DFT results

K2TiTeO6 (P4mm) by HSE06 → calculated minimum direct band gap 3.29 eV, mass density 4.79 g/cm^3, E_hull (compound itself excluded from the hull) 72 meV/atom
MnHfO3 (Pnma) by r2SCAN+U → mass density 7.95 g/cm^3, E_hull (compound itself excluded from the hull) 40 meV/atom
Ti5Ga3 (I4/mcm, no. 140) by PBE → mass density 5.68 g/cm^3, E_hull (compound itself excluded from the hull) -10 meV/atom, cohesive energy 4.71 eV atom⁻¹, density of states at the Fermi level 0.98 per eV per atom
trigonal GeSb4Te7 by r2SCAN+rVV10 (remark: the crystal is unstable) → energy liberated on incorporation of O2 5.76 eV per molecule
LiNbCo2 (Fm-3m, no. 225) by r2SCAN → volume 13 Å3/atom
Cu3PtTe2I3 (P3m1) by HSE06 with spin-orbit coupling → ΔEg (smallest vertical gap minus band gap, HSE06 with SOC) 0.40 eV, HSE06 energy gap without minus with spin-orbit interaction 0.28 eV
CoAlSi (Pnma, no. 62) by r2SCAN → net spin moment 0.0 Bohr magnetons per atom
TlCu2VO4 (P4_2/nmc, no. 137) by r2SCAN → E_f -1.5 eV atom⁻¹
Co5Al3O12 (Pc, no. 7) by r2SCAN+U → mass density 5.54 g/cm^3, E_hull (compound itself excluded from the hull) 30 meV/atom
Cs2Be3S4 (Ibam, no. 72) by PBE → volume 22 Å3/atom
Mn5PtSn2 (P4/mmm, no. 123) by PBE → net spin moment 0.0 Bohr magnetons per atom
As2Se2S (P21/m) by r2SCAN+rVV10 → mass density 4.81 g/cm^3, cohesive energy 3.04 eV atom⁻¹
Rb3MnO4 (P2_1/m, no. 11) by r2SCAN+U → volume 20 Å3/atom
K2PdP2 (Cmcm, no. 63) by HSEsol → volume 26 Å3/atom [experiment: volume = 26.05 Å³/atom (diffraction)]
BaTa2O6 (P-31m) by r2SCAN → E_f -3.3 eV atom⁻¹
NaAlS2 (I-42d, no. 122) by r2SCANh → volume 22 Å3/atom
scacchite (MnCl2), gap: HSE06, wavelength: 589, thickness: 500 by r2SCAN+U+rVV10 → calculated Kane energy at the minimum direct band gap 0.00 eV
KClO4 (P6_222, no. 180), non-spin-polarized by r2SCAN → E_f -0.7 eV atom⁻¹ [experiment: KClO4 (Pnma): formation enthalpy = -432.8 kJ/mol (298.15 K, evaluated thermochemical table)]
KFe4Pa3O12 (Amm2, no. 38) by r2SCAN+U → volume 15 Å3/atom
SrMnO2 (Cmcm, no. 63) by r2SCAN+rVV10 → volume 14 Å3/atom
Li6Pt3Sn (R3m, no. 160) by r2SCAN → volume 15 Å3/atom
α-LiGaO2 (R-3m) by AFQMC on cohesion (against r2SCAN) → change in cohesive energy on going from DFT to auxiliary-field QMC 0.07 eV atom⁻¹
SrCo5Sb3 (Cmcm, no. 63) by the learned potential PET-OMATPES, at its own relaxed structure and not DFT's → MLIP-relaxed volume 18.27 Å3/atom, formation energy from a machine learning potential at its own optimized geometries -0.106 eV atom⁻¹, ML-potential decomposition energy (negative if stable, all structures relaxed with the same potential) 198 meV/atom
Cu2AlBS4 (Pc, no. 7) by HSE06 → calculated bandgap energy 3.3 eV
NiCoSe2 (P-3m1, no. 164) by r2SCAN → site magnetic moment (max.) 2.23 μB, magnetisation μ0M 0.18 T, ferromagnetic stabilization energy relative to the lowest competing magnetic order -161 meV per magnetic atom
KFeNiAs2 (P4/nmm) by r2SCAN → E_f -0.4 eV atom⁻¹
Bi2GeTe4 (R-3m, no. 166) by r2SCAN → mass density 7.05 g/cm^3, cohesive energy 2.69 eV atom⁻¹ [experiment: density = 7.54 g/cm³ (hexagonal)]
Zr3Ni2PtGa3 (P-62m, no. 189) by r2SCAN → mass density 9.00 g/cm^3, E_hull (compound itself excluded from the hull) 29 meV/atom, cohesive energy 5.30 eV atom⁻¹, density of states at the Fermi level 0.30 per eV per atom
Y2Co9Ni6Cu2 (R-3m, no. 166), j: 0.44, double counting: fixed, kelvin: 600 by PBEsol+DMFT at 600 K with J = 0.44 eV and a fixed double counting → smaller of the magnetic-ion shares of the valence and conduction band edge states in DMFT, taken as 0 when no gap exists or a wide band sets it 0.0 %
BeCoO2 (I-42d, no. 122) by r2SCAN+U → mass density 4.61 g/cm^3
BaMg4Si3 (P4/mmm, no. 123) by r2SCAN → net spin moment 0.0 Bohr magnetons per atom
V2BO4 (Imm2, no. 44) by PBE → calculated bandgap energy 0.0 eV